{"formula": "Sr2Mn2O5", "sg": "Pbam, No. 55", "xc": "SCAN+rVV10", "remark": "not the ground state", "largest spin moment on one atom [μB]": 3.595, "observed": "ordered moment = 3.44 μB (for Mn, at 20 K, by neutron diffraction, on a powder)"}
{"formula": "InCr4NiSe8", "sg": "F-43m, No. 216", "case": "neutral indium self-interstitial (In_i), 28-atom supercell", "xc": "GGA-PBEsol", "remark": "doubtful", "largest shift of a host atom [Å]": 1.915}
{"formula": "LaAuZnAs2", "sg": "P3m1, No. 156", "case": "zinc-site indium (In_Zn), 1-in-9 replacement", "xc": "AM05", "remark": "doubtful: it includes the strain energy of another functional's geometry", "substitution energy [eV]": 0.59}
{"formula": "CoNiZn2", "sg": "Fm-3m, No. 225", "case": "nickel-site lithium (Li_Ni), 1-in-8 replacement", "xc": "r²SCAN", "lattice constant a [Å]": 5.695, "mean distance from the doped site to its 8 nearest neighbours [Å]": 2.478, "change in volume per atom [%]": 0.381}
{"formula": "(110) RuCu2Al3 surface", "sg": "P4/mmm, No. 123", "case": "12.8 Å slab", "xc": "PET-OMat-S (machine-learned potential)", "surface energy [J/m²]": 1.43}
{"formula": "LiFeO3", "sg": "R-3, No. 148", "case": "iron-site manganese (Mn_Fe), 1-in-8 replacement", "xc": "GGA-PBEsol", "net spin moment of the cell [μB]": 1.003, "largest spin moment on one atom [μB]": 2.097}
{"formula": "HfTi5C3N3", "sg": "P4mm, No. 99", "case": "neutral carbon-site vacancy (V_C) (site 3 of 3), 48-atom cell, μi = μi(pure element)", "xc": "HSE", "remark": "doubtful: it includes the strain energy of another functional's geometry", "formation energy [eV]": 1.05}
{"formula": "Ga8Sn", "sg": "I4/mmm, No. 139", "xc": "rVV10", "density of states within about 0.2 eV of the Fermi level [states/eV per atom]": 0.383}
{"formula": "ordered Zr0.5Ti0.5Se2", "sg": "P2/m, No. 10", "case": "titanium-site lithium (Li_Ti), 1-in-4 replacement", "xc": "HSE06+D3(BJ)", "remark": "doubtful: this method may have relaxed the cell to another structure than the given one", "substitution energy [eV]": 3.50}
{"formula": "CuCNS", "sg": "P6_3mc, No. 186", "case": "copper-site tungsten (W_Cu), 1-in-8 replacement", "xc": "M06-2X", "remark": "doubtful", "calculated widest gap near the Fermi level [eV]": 3.404, "observed": "undoped CuCNS (P63mc): band gap = 3.6 eV"}
{"formula": "(11-20) Ru4RhNi surface", "sg": "P3m1, No. 156", "case": "5.3 Å slab", "xc": "r2SCAN+rVV10", "remark": "doubtful: the cells may be in different spin or electronic states, so their differences needn't come from the stated change", "work function [eV]": 4.53}
{"formula": "2H-BaNiO3", "sg": "P6_3/mmc, No. 194", "case": "nickel-site arsenic (As_Ni), 1-in-6 replacement", "xc": "r2SCAN+rVV10", "net spin moment of the cell [μB]": 1, "largest spin moment on one atom [μB]": 0.475}
{"formula": "HfNb4N5", "sg": "I4/m, No. 87", "xc": "HSE", "remark": "doubtful: it includes the strain energy of another functional's geometry", "formation energy [eV per atom]": -1.27}
{"formula": "Ca2OsInO6", "sg": "P2_1/c, No. 14", "case": "neutral calcium-site vacancy (V_Ca), 40-atom supercell", "xc": "LDA", "remark": "not the ground state", "net spin moment of the cell [μB]": 9.973, "largest spin moment on one atom [μB]": 1.553}
{"formula": "CaRu2P2", "sg": "I4/mmm", "case": "neutral C interstitial, 25-atom cell", "xc": "r²SCAN", "density of states within about 0.4 eV of the Fermi level [states/eV per atom]": 0.322}
{"formula": "SnGe2As4", "sg": "P-42m, No. 111", "case": "tin-site gallium (Ga_Sn), 1-in-4 replacement", "xc": "PET-OMAD-S (machine-learned potential)", "substitution energy [eV]": -0.33}
{"formula": "(010) TiSn2 surface", "sg": "Fddd, No. 70", "case": "7.3 Å slab", "xc": "HSEsol", "calculated band gap [eV]": 0.00}
{"formula": "PdAsO4", "sg": "I41md", "case": "Sn substituting for As, 1 in 6", "xc": "r2SCAN+SOC", "density of states within about 0.4 eV of the Fermi level [states/eV per atom]": 0.297}
{"formula": "TiMn2", "sg": "Fd-3m, No. 227", "xc": "r²SCAN", "remark": "doubtful", "lattice constant a [Å]": 6.798}
{"formula": "Ga2AlB2P5", "sg": "Cm", "case": "(010) surface, 7.1 Å film", "xc": "HISS", "calculated band gap [eV]": 1.96}
{"formula": "MnCoCuAl", "sg": "F-43m, No. 216", "xc": "r²SCAN", "remark": "doubtful: it includes the strain energy of another functional's geometry", "energy of mixing from MnCo2Al and MnCu2Al in the Fm-3m structure [meV/atom]": 27.39}
{"formula": "HfNi3Zn2", "sg": "P-3m1, No. 164", "xc": "HSE", "remark": "doubtful: it includes the strain energy of another functional's geometry", "formation energy [eV per atom]": -0.33}
{"formula": "Ag2SnAsSe4", "sg": "P1, No. 1", "case": "neutral arsenic-site vacancy (V_As), 32-atom cell, μi = μi(pure element)", "xc": "optB88-vdW", "remark": "doubtful: it includes the strain energy of another functional's geometry", "formation energy [eV]": 0.66}
{"formula": "(001) GaP surface", "sg": "P4_2/mnm, No. 136", "case": "7.7 Å slab", "xc": "r²SCAN", "electron affinity [eV]": 3.98, "observed": "GaP (cubic, F-43m): electron affinity = 4 eV"}